DFT results

lithium iron(III) oxide (R-3m, #166), (11-20)-oriented surface, 5.6 Å film by PBEsol (remark: doubtful) → electron spin polarization in an energy window around EF -70.76 %
tin carbide (P63mc, #186), (10-10)-oriented surface, 12.3 Å film, hydrogen-capped by HSEsol → IP 5.00 eV
tetragonal tungsten disilicide, (001)-oriented surface, 15.6 Å film by r2SCAN+SOC → work function Φ 4.64 eV; vs measured: WSi2 (I4/mmm): work function = 4.7 eV (approximate mid-value of reported values)
ordered WSe0.25Te1.75 (Pm, #6) by rev-vdW-DF2 → unit cell dimension a 6.070 angstrom, lattice parameter b 3.506 angstrom, cell length c 14.04 angstrom
ordered Si0.5Ge0.5 (Cm, #8), (010)-oriented surface, 5.9 Å film, hydrogen-capped by PBEsol → surface formation energy with respect to the bulk and H2 molecules 0.265 J/m^2
Ag2PdSn (P3m1, #156), (11-20)-oriented surface, 4.6 Å film by PET-OMAD-S (machine-learned potential) → surface energy σ 0.87 J/m^2
L12 Fe3Ni by PBE (remark: doubtful: it includes the strain energy of another functional's geometry) → enthalpy of mixing ΔH_mix with respect to pure Fm-3m nickel and Fm-3m iron -98.63 meV/atom
orthorhombic barium chloride, (001)-oriented surface, 18.7 Å film by PBE+D3 → IP 6.61 eV
S2Sb2Te, two-dimensional structure by LDA → mixing energy relative to isostructural Sb2Te3 and Sb2S3 sheets 38.82 meV/atom
ordered Ga0.5Al0.5P (P3m1, #156), (11-20)-oriented surface, 3.8 Å film by HSE06@PBE → IP 6.34 eV
AsIn6P2Sb3 (Pmm2, #25) by PBEsol → cell volume per atom 30.3 A^3/atom
BrCs3I2 (P4/mmm, #123), (110)-oriented surface, 6.3 Å film by LDA → IP 5.32 eV
AgTa2Sb3 (P-4m2) by PBE → N(E) within ~0.4 eV of EF 0.487 states/eV per atom
lithium manganese phosphate (I-4, #82), (100)-oriented surface, 7.2 Å film by PBEsol → magnetic moment per atom 0.71 μ_B/atom
ordered W0.8Mo0.2N (P-6m2, #187), point defect B_N (site 1 of 3), 1 in 20 by PBEsol → N(E) within ~0.4 eV of EF 0.493 states/eV per atom
ordered Sn0.5Ge0.25Si0.25 (R3m, #160) by WC → N(E) within ~0.4 eV of EF 0.208 states/eV per atom
CoAgAl2 (P4/mmm), (110) surface, 4.0 Å film by LDA → N(E) within ~0.2 eV of EF 0.723 states/eV per atom, highest spin magnetic moment among all atomic sites 0.125 μ_B
Al3As3In2P2 (R3m, #160) by PET-OMAD-S (machine-learned potential) → polycrystalline shear modulus in the Voigt-Reuss-Hill approximation 32.36 GPa, E_VRH 83.52 GPa, elastic stiffness coefficient c11 115.5 GPa, elastic stiffness coefficient c12 45.45 GPa, elastic stiffness coefficient c13 37.04 GPa, elastic stiffness coefficient c33 128.7 GPa
AlInS3 (R3c) by r2SCAN+rVV10 → calculated Eg 2.26 eV
IrIn2 (Fddd), (010) surface, 5.0 Å film by PBEsol (remark: doubtful: it includes the strain energy of another functional's geometry) → surface energy σ 1.22 J/m^2
As2NiO6 (P-31m, #162), point defect Ni_i (q = 0), 27-atom cell by PBE+U (remark: doubtful: the moment doesn't fit the electron count, so bands are partly filled on this k-mesh) → net spin magnetisation per cell 6.656 μ_B, highest spin magnetic moment among all atomic sites 1.701 μ_B
Mo2Ta2W (C2/m, #12), (100)-oriented surface, 13.1 Å film by PBEsol → N(E) within ~0.2 eV of EF 0.740 states/eV per atom
antifluorite Be2B (Fm-3m) by PBE → unit cell dimension a 4.581 angstrom, crystal density 1.992 g/cc, mean nearest-neighbour (NN) spacing 1.984 angstrom, shortest interatomic distance d_min 1.984 angstrom; vs measured: a = 4.663 Å (anti-fluorite, 298 K), density = 1.89 g/cm³ (cubic)
AsBa2P2Pd4Sb (I4mm, #107) by PBE → crystal density 6.956 g/cc, mean nearest-neighbour (NN) spacing 2.688 angstrom, unit cell dimension a 6.212 angstrom, cell length c 11.87 angstrom, mean As–neighbor distance (5 nearest neighbors) 2.611 angstrom, mean Sb–neighbor distance (5 nearest neighbors) 2.731 angstrom
GeSiTi (F222, #22), (110)-oriented surface, 8.4 Å film by PBE (remark: doubtful: it includes the strain energy of another functional's geometry) → surface energy σ 1.92 J/m^2
titanium dioxide-II (Pbcn, #60), (001)-oriented surface, 4.9 Å film by LDA → IP 7.24 eV; vs measured: TiO2 (P42/mnm): ionisation energy = 7.57 eV (single crystal, (001) face, UPS work function plus XPS valence-band edge)
CoNiAl2, (110) film, about 8 Å thick by BLYP → N(E) within ~0.2 eV of EF 0.619 states/eV per atom
B2Ru2Th (Fddd, #70), point defect V_B (q = 0), 30-atom cell, from the pure elements by SevenNet-0 (machine-learned potential) → E_form 1.26 eV
BaPt5 (P6/mmm), Ag substituting for Pt (6-fold site), 10% Ag by r2SCAN (remark: doubtful: the average over energy may be far from the value at the Fermi level itself, and can even change the other way) → N(E) within ~0.4 eV of EF 0.628 states/eV per atom
MoS4Se2W2 (Cm, #8) by rev-vdW-DF2 → E_f -0.86 eV atom⁻¹
indium monosulfide (P63/mmc, #194), two-dimensional structure, 2 layers by PBE+D3(BJ) → cleavage energy Ecl 0.30 J/m^2
Ge3SiSn2 (Cm, #8) by SevenNet-l3i5 (machine-learned potential) → cell volume per atom 26.5 A^3/atom